First-principles data

monoclinic H2 Na2 O1 Te1 (Pm, #6), -3% [010] uniaxial strain by PBEsol -> maximum distance from Na to its first-shell neighbors 2.649 Å, average lateral strain 0.704 %
monoclinic barium disulfide (BaS2) (C2/c, #15), biaxially strained by +1% in the (001) plane by PBEsol -> unit-cell edge length a 9.194 Å, unit cell dimension b 4.744 Å, c-axis lattice parameter 8.913 Å, density 3.910 g/cc, ⟨dNN⟩ 2.447 Å, minimum first-shell coordination distance d_min of Ba 3.113 Å [expt.: BaS2 (C2/c): a = 9.299, b = 4.736, c = 8.993 Å (diffraction, on the paper's own axes); unstrained BaS2 (YbS2 type, C2/c): density 3.84 g/cm³ (single crystal, X-ray density, X-ray diffraction)]
white tin (tin) by GFN1-xTB (tight binding) -> cell volume per atom 22 A^3/atom [expt.: volume 27.06 Å³/atom (298 K, diffraction)]
trigonal ordered ZnS0.5Se0.5 (P3m1, #156), (0001) in-plane biaxial strain of +1.6%, no out-of-plane cell relaxation by LAK -> mh* (harmonic average over directions) 0.449 mₑ
cubic Ca1 Hf1 O6 Ru1 Sr1 (F-43m, #216) by PBE -> ΔEf -2.6 eV per atom
HfSe2 (I-42d) by MACE-MPA-0 (machine-learned potential) -> lowest ω_opt(Γ) (< 0 if imaginary) 44.68 cm⁻¹
Ga3As2Sb (I-4m2), on the lattice of Al3As2Sb by r²SCAN -> calculated Eg 0.4 eV
AlB2-type NbB2 (P6/mmm), +1.5% uniaxial strain along [1-100], other dimensions held by SCAN -> electronic DOS in a window of about ±0.2 eV centered on the Fermi energy 0.335 states/eV per atom, average electron speed at the Fermi level 8.281 10⁵ m/s, strain energy 3.966 meV per atom, uniaxial stress σ (positive in tension) 8.846 GPa
rutile TiO2 (P42/mnm), +1.2% biaxial strain in the (110) plane by PBE (remark: doubtful) -> conduction-band effective mass 0.91 mₑ [expt.: unstrained TiO2 (anatase, I41/amd): electron mass 1 m_e (smallest effective mass, slightly oxygen-deficient)]
rhombohedral ordered Cd0.5Zn0.5Te (R3m, #160), biaxially strained by -2% in the (0001) plane by HSE06@PBE -> calculated direct gap Eg,dir 1.345 eV
orthorhombic platinum silicide (Pnma, #62), biaxially strained by -4.5% in the (001) plane by PBE -> electronic DOS in a window of about ±0.2 eV centered on the Fermi energy 0.274 states/eV per atom
trigonal Al1 As3 Ga2 (P3m1, #156) by PBEsol -> density 4.751 g/cc, ⟨dNN⟩ 2.453 Å, unit-cell edge length a 4.010 Å, c-axis lattice parameter 9.815 Å, mean bond length between the As site and its 4 nearest neighbours 2.455 Å
delta-tantalum nitride by LDA (remark: doubtful) -> electronic DOS in a window of about ±0.2 eV centered on the Fermi energy 0.363 states/eV per atom
titanium disulfide (TiS2), 2D slab, at the lattice parameters of SnS2 by PW91 -> conduction-band effective mass 0.29 mₑ
orthorhombic Ag1 W1 (Pmma, #51) by r²SCAN -> electronic DOS in a window of about ±0.2 eV centered on the Fermi energy 0.657 states/eV per atom, average electron speed at the Fermi level 4.610 10⁵ m/s
hexagonal Au2 In1 (P6_3/mmc, #194) by r²SCAN (remark: doubtful: it includes the strain energy of another functional's geometry) -> ΔEf -0.1 eV per atom
GaAlN2 (P3m1) by HSE06 -> calculated Eg 3.9 eV
rhombohedral Cu5 S2 Se2 Te1 (R3m, #160) by PET-OMat-S (machine-learned potential) -> lowest ω_opt(Γ) (< 0 if imaginary) 24.39 cm⁻¹
orthorhombic Ba2 Cd1 Ge1 O5 (Pmm2, #25), at 3 GPa by MACE-MPA-0 (machine-learned potential) -> cell volume per atom 17 A^3/atom
CdPb3O4, sheet, +2.4% biaxial strain in its plane by rev-vdW-DF2 (remark: doubtful) -> valence band maximum below the vacuum level 4.5 eV
tetragonal Pb1 S1 Zr1 (P4/nmm, #129), biaxially strained by -4.5% in the (001) plane by PBE -> cell volume per atom 21 A^3/atom
trigonal Al5 As3 Ga1 P3 (P3m1, #156), at 1 GPa by PBEsol -> cell volume per atom 21 A^3/atom
monoclinic Hf1 Se8 Ta2 Zr1 (P2/m, #10) by rev-vdW-DF2 -> electronic DOS in a window of about ±0.4 eV centered on the Fermi energy 0.404 states/eV per atom
Mg2Sn2GeO8 (C2/m) by PBE -> cell volume per atom 12 A^3/atom
monoclinic Ga1 In3 N6 Sc2 (Cm, #8) by PET-MAD-S 1.6+D3(BJ) (machine-learned potential) -> ΔEf -0.8 eV per atom
hexagonal La2O3 (P-3m1) by PBEsol -> unit-cell edge length a 3.905 Å, c-axis lattice parameter 6.036 Å, density 6.788 g/cc, ⟨dNN⟩ 2.418 Å [expt.: a = 3.938, c = 6.136 Å (P-3m1, 298 K), density 6500 kg/m³]
rhombohedral ordered Ge0.75Si0.25O2 (R-3, #148), (10-10) in-plane biaxial strain of -3%, no out-of-plane cell relaxation by r²SCAN -> ⟨dNN⟩ 1.810 Å, minimum first-shell coordination distance d_min of Ge 1.841 Å, maximum distance from Ge to its first-shell neighbors 1.927 Å
rhombohedral As1 H1 Te3 (R-3, #148) by r²SCAN -> electronic DOS in a window of about ±0.2 eV centered on the Fermi energy 0.461 states/eV per atom
monoclinic Co3 Ge4 Pd1 (Pm, #6) by PBE -> electronic DOS in a window of about ±0.2 eV centered on the Fermi energy 0.466 states/eV per atom
tetragonal As2 In3 Sb1 (I-4m2, #119) by PBEsol -> bulk modulus K 51 GPa